First-principles data

We ran MEAM (force field) on L10-ordered FePt ((001) plane strained biaxially by -0.5%) and found that its strain energy is 0.447 meV/atom and its average in-plane stress (tensile positive) is -1.091 GPa.
When FeCoMn₂ (space group F4̄3m) ((111) plane strained biaxially by +2%) is calculated with MEAM (force field), the strain energy is 9.571 meV/atom and the average in-plane stress (tensile positive) is 6.336 GPa.
We ran r2SCAN on ZrMoIr₂Si₂ (space group Pmc2₁) (at a pressure of 8 GPa) and found that its mean atomic volume is 14.6 Å³/atom.
We ran PBE+D3(BJ) on BPO₄ (space group I222) (ε_[100] = +1.5%, uniaxial) and found that its electron effective mass m* is 0.59 mₑ.
When unstrained InP (zinc blende, F-43m) is measured, the highest zone-centre phonon is 302 cm⁻¹ (confocal micro-Raman). We ran PBEsol on zinc-blende InP (space group F4̄3m) (shear strain of +1.2% between the [110] and [001] directions) (remark: without LO-TO splitting) and found that its highest phonon wavenumber at q = 0 (without LO–TO splitting) is 300 cm⁻¹.
When TaFePtNi (space group P4mm) is calculated with LAK, the magnetic moment per atom is 1.03 μ_B/atom.
Experimentally, Sn (I41/amd) has a volume of 27.05 Å³/atom (diffraction). We ran RPBE on simple cubic Sn and found that its mean atomic volume is 30.6 Å³/atom.
When MgGaP₂C₂ (space group Pmm2) is calculated with PET-OMAD-S (machine-learned potential), the mean atomic volume is 16.9 Å³/atom.
We ran PBE on La2LuScO6 (space group Pm) and found that its calculated lowest direct band-gap energy E_dir is 3.645 eV.
We ran PBEsol on BeCo3O4 (space group I-42m) (remark: not the ground state; doubtful) and found that its mean atomic volume is 9.4 Å³/atom.
We ran mBJ on LuNbO4 (space group P-4m2) and found that its calculated lowest direct band-gap energy E_dir is 2.611 eV.
When NaMnVO5 (space group Pmn21) is calculated with r2SCAN, the maximum atom-resolved spin moment is 2.650 Bohr magnetons.
We ran LDA on SnSi (space group Pmma) and found that its lowest ω_opt(Γ) (< 0 if imaginary) is 57.63 cm⁻¹.
When TiNbGa₂ (space group Pmmm) is calculated with SCAN, the mean atomic volume is 15.8 Å³/atom.
When AlIn₃P₄ (space group P4̄3m) (under uniaxial strain of +2% in the [110] direction, other dimensions fixed) is calculated with PBEsol (remark: doubtful), the direction-averaged optical dielectric constant is 10.52 and the isotropically averaged refractive index n(λ → ∞) is 3.243.
We ran PBE on TiWGe₂Si₂ (space group C2) and found that its E_form is -0.20 eV/atom.
When AgRu₃ (space group Pm3̄m) (using the Ru₃Rh cell parameters) is calculated with PBE+D3(BJ), the magnetic moment per atom is 0.38 μ_B/atom.
When RuNiGe4 (space group R-3m) (+2% biaxial strain in the (10-10) plane) is calculated with SCAN, the electronic density of states near the Fermi level (within about 0.2 eV) is 0.468 states/eV per atom.
When vacancy-ordered double perovskite Cs₂PdBr₆ is calculated with r2SCAN, the mean atomic volume is 34.7 Å³/atom.
Experimentally, AlP (cubic, F-43m) has a density of 2.4 g/cm³ (300 K). When 2H-AlP is calculated with r2SCAN, the a-axis length is 3.866 Å, the lattice constant c is 6.353 Å, the ρ is 2.340 g/cm^3, the average nearest-neighbor distance ⟨d_NN⟩ is 2.370 Å and the minimum distance from Al to any other atom is 2.370 Å.
As measured, Fe (Im-3m) has an ordered moment of 2.175 μB (α, for Fe, 300 K, spin moment). When α-Fe is calculated with LDA, the electronic density of states near the Fermi level (within about 0.2 eV) is 0.948 states/eV per atom, the ⟨v_F⟩ is 4.280 10⁵ m/s, the electron spin polarization in an energy window around E_F is 40.02 % and the maximum atom-resolved spin moment is 2.052 Bohr magnetons.
When a freestanding sheet of Bi₂Te₃ (biaxially strained in plane by +1.5%) is calculated with PBE, the average nearest-neighbor distance ⟨d_NN⟩ is 3.133 Å, the height difference Δz between the highest and lowest atoms is 7.454 Å, the shortest Bi nearest-neighbour distance is 3.092 Å and the d_max from Bi to its first coordination shell is 3.293 Å.
When Cd₈S₇Se (space group P2/m) is calculated with PBEsol, the calculated E_g is 0.00 eV.
When SeS₂ (space group C2) is calculated with PBE0, the calculated E_g is 2.85 eV.
We ran LDA on cubic PbHfO₃ and found that its hole eff. mass (directional harmonic avg.) is 0.443 mₑ.
When NbWO4 (space group I-4m2) (+2.25% uniaxial strain along [100]) is calculated with LDA, the calculated E_g is 0.00 eV.
When IrCoAl₂ (space group I4/mmm) is calculated with PET-OMat-S (machine-learned potential), the mean atomic volume is 12.8 Å³/atom.
We ran MS2 on δ-HfN and found that its electronic density of states near the Fermi level (within about 0.2 eV) is 0.295 states/eV per atom and its ⟨v_F⟩ is 11.19 10⁵ m/s.
When HfZrS₃Se (space group P3m1) (ε_[0001] = +1%, uniaxial) is calculated with HSE06@PBE, the calculated E_g is 1.22 eV.
We ran PET-MAD-S 1.6 (machine-learned potential) on AgCuIn₄ (space group I422) (under uniaxial strain of +3% in the [001] direction, other dimensions fixed) (remark: without LO-TO splitting) and found that its highest phonon wavenumber at q = 0 (without LO–TO splitting) is 152 cm⁻¹.
When Si₂SnGe (space group P31m) ((0001) plane strained biaxially by -3%) is calculated with PBE0 (remark: doubtful: the k-points may have missed a band edge, or a crossing of bands), the calculated E_g is 1.21 eV.
Experimentally, unstrained TaVO5 (Pnma) has a volume of 16.19 Å³/atom (diffraction). When TaVO5 (space group P21/m) (+3% biaxial strain in the (010) plane) is calculated with PBEsol, the mean atomic volume is 13.3 Å³/atom.